First-principles data

compound & space group & system & measured & method & remark & result \\
\hline
cadmium tin oxide CdSnO3 & R-3c & under biaxial strain of -2% in the (0001) plane & - & HSE06 & - & E_onset (α = 10 μm⁻¹) 4.170 eV; reflectance at 589 nm 11.20 %; n(589 nm) 2.006; imaginary refractive index (589 nm) 0.000; n(193 nm) 2.181; imaginary refractive index (193 nm) 0.417 \\
Ti-Pd-Rh compound Ti2PdRh5 & I4/mmm & - & - & BEEF-vdW & - & volume per atom 15 A^3/atom \\
AlIn3P3Sb & Pm & - & - & r2SCAN & doubtful: the gap is so narrow that the bands may be inverted & directional harmonic mean hole mass ⟨1/m_h*⟩⁻¹ 0.153 m₀ \\
GaCdSbTe & R3m & - & - & r²SCAN+D3(BJ) & - & computed bandgap 0.3 eV \\
Cd3PdPt2LaCa2 & Amm2 & - & - & PBEsol & doubtful: the result may have an error that comes from the set-up or the analysis & mean first-shell distance at the Cd site 3.007 Å \\
Mn-Fe-Ir compound MnFe11Ir4 & Pm-3m & under biaxial strain of +0.8% in the (001) plane & - & PBEsol & - & density of states N(E) averaged over approximately E_F ± 0.4 eV 0.993 states/eV per atom; spin polarization P close to the Fermi level 8.69 %; largest on-site spin moment 2.589 Bohr magnetons; strain energy E_s 1.224 meV/atom; mean in-plane normal stress in the tension-positive convention 2.159 GPa \\
Ta-Co-Al compound TaCo4Al5 & P4/mmm & - & - & LDA & - & density of states N(E) averaged over approximately E_F ± 0.2 eV 0.502 states/eV per atom \\
manganese fluoride MnF3 & C2/c & parallel (FM) spin order & MnF3 (C2/c): volume 12.55 Å³/atom (diffraction) & WC & - & volume per atom 13 A^3/atom \\
mercury ruthenium phosphide HgRu2P & Cmcm & - & - & MACE-MPA-0 (machine-learned potential) & doubtful: it relaxed to a cell whose proportions differ from the given one's by over 8% & softest optical mode frequency at q = 0 (negative if unstable) 48.90 cm⁻¹ \\
fluorite-type Al2Pt & Fm-3m & under uniaxial strain of +1% in the [111] direction & unstrained Al2Pt (Fm-3m): band gap 0 eV (a metal, no gap) & HSE06 & - & computed bandgap 0.0 eV \\
Zr2Co2Ni & Immm & +1.6% biaxial strain in the (001) plane & - & MACE-MPA-0 (machine-learned potential) & - & volume per atom 16 A^3/atom \\
tantalum titanium platinum selenide TaTiPtSe6 & Cm & at a pressure of 0.5 GPa & - & vdW-DF-C09 & - & density of states N(E) averaged over approximately E_F ± 0.2 eV 0.538 states/eV per atom \\
CeNF & R-3m & +5.4% shear strain between [1-100] and [0001] & - & r2SCAN & doubtful & electron effective mass 6.61 m₀ \\
Ti2Fe2In & P4/mbm & - & - & r2SCAN & doubtful: two programs disagree under PBEsol & reflectance at 589 nm 57.07 %; imaginary refractive index (589 nm) 3.496 \\
Sn2NbS4Se2 & P3m1 & lattice parameters set to NbMo2S4Se2 values & - & BEEF-vdW & - & density of states N(E) averaged over approximately E_F ± 0.2 eV 0.469 states/eV per atom \\
TaLaSrBaO6 & Cm & - & - & HSE06 & - & volume per atom 16 A^3/atom \\
GePbC2 & P3m1 & at 1 GPa & - & r²SCAN+rVV10 & - & lattice parameter a 3.278 Å; lattice constant c 25.90 Å; mass per unit volume 8.375 g/cm3; average nearest-neighbour interatomic distance 2.000 Å; smallest first-neighbour distance of carbon 1.523 Å; distance from carbon to the furthest atom in its first coordination sphere 2.293 Å \\
BaMnCO3F2 & P63/m & spins ferromagnetic & - & HSE06 & - & computed bandgap 5.5 eV \\
Zn3InAlSe6 & R3 & -1.5% biaxial strain in the (0001) plane & - & MVS & - & directional harmonic mean hole mass ⟨1/m_h*⟩⁻¹ 0.685 m₀ \\
PtCs2TeO6 & P-3m1 & - & - & PBEsol & - & single-crystal elastic constant C44 2.26 GPa; VRH Poisson's ratio 0.330 \\
TiCo2Al & P4/mmm & - & - & MACE-MPA-0 (machine-learned potential) & - & volume per atom 12 A^3/atom \\
nickel vanadium silicide Ni2VSi & Pmc2_1 & - & - & PBEsol & - & E_form -0.3 eV/atom \\
KMnAs & P4/nmm & - & - & rev-vdW-DF2 & not the ground state & E_form -0.3 eV/atom \\
Cu-Co-Al compound Cu2Co2Al7 & C2/m & - & - & EAM (force field) & doubtful: it relaxed to a cell whose proportions differ from the given one's by over 8%; without LO-TO splitting & highest-frequency Γ mode without LO–TO splitting 332 cm⁻¹ \\
molybdenum copper boride MoCu2B4 & Immm & ε = +2.25% along [010], all other strain components zero & - & PET-OMat-S (machine-learned potential) & - & strain energy E_s 4.338 meV/atom; stress along the uniaxial loading direction (positive for tension) 6.860 GPa \\
antifluorite Mg2C & - & under biaxial strain of -2.25% in the (001) plane & - & PBEsol+D3(BJ) & - & electron effective mass 0.25 m₀ \\
Y-Rh-In compound Y2Rh4In3 & P-3m1 & - & - & r2SCAN & - & density of states N(E) averaged over approximately E_F ± 0.2 eV 0.274 states/eV per atom \\
Hf3C2Sb & P6_3/mmc & (0001)-plane biaxial strain: +1.5%, cell clamped out of plane & - & r2SCAN & - & average nearest-neighbour interatomic distance 2.414 Å; smallest first-neighbour distance of hafnium 2.266 Å; distance from hafnium to the furthest atom in its first coordination sphere 2.401 Å \\
LiLa2RuO6 & C2/m & -1.2% biaxial strain in the (001) plane & unstrained LiLa2RuO6 (P21/c): ordered moment 2.2 μB (powder, for Ru, neutron diffraction) & HSE06 & - & largest on-site spin moment 2.116 Bohr magnetons; strain energy E_s 2.828 meV/atom; mean in-plane normal stress in the tension-positive convention -2.905 GPa \\
Co2NiSn & P4/mmm & - & - & PBEsol & - & μ_orb of the most magnetic element 0.061 Bohr magnetons \\
PtRh4 & I4/m & - & - & HSE06 & without LO-TO splitting & highest-frequency Γ mode without LO–TO splitting 213 cm⁻¹ \\
zirconium silicide Zr2Si & I4/mcm & - & band gap 0 eV (tetragonal, metallic, no gap) & revTPSS & - & computed bandgap 0.0 eV \\